HfCuGe [I4/mmm] was studied in PBEsol, where its volume equals 15.6 Å³ per atom. Within r2SCAN, Nb4VS8 [P6_3/mmc] is found to have a net magnetic moment of 0.13 μB per atom. Within r2SCAN, RbNb4O5F [P4/mmm] is found to have a computed band gap of 0.00 eV. GeSi5N8 [I-4] was studied in PET-MAD-S 1.6 (machine-learned potential), where its volume equals 9.8 Å³ per atom. Experiment gives unstrained CsCdBr3 (P63/mmc) an optical gap of 4.1 eV (experimental value quoted from earlier work). CsCdBr3 [P63/mmc] (+1% uniaxial strain along [0001]) was studied in PBEsol, where its computed band gap equals 2.81 eV. Within PBE+U, NiZnMn4O8 [C2/m] is found to have a largest spin moment on one atom of 3.930 μB. GaAl2As2Sb [P3m1] was studied in vdW-DF-cx, where its volume equals 25.7 Å³ per atom. Measurements on Sb8Te9 (R-3m) find a volume of 31.85 Å³/atom (293 K, diffraction). Within PBE+D3(BJ), Sb8Te9 [R-3m] is found to have a volume of 31.2 Å³ per atom.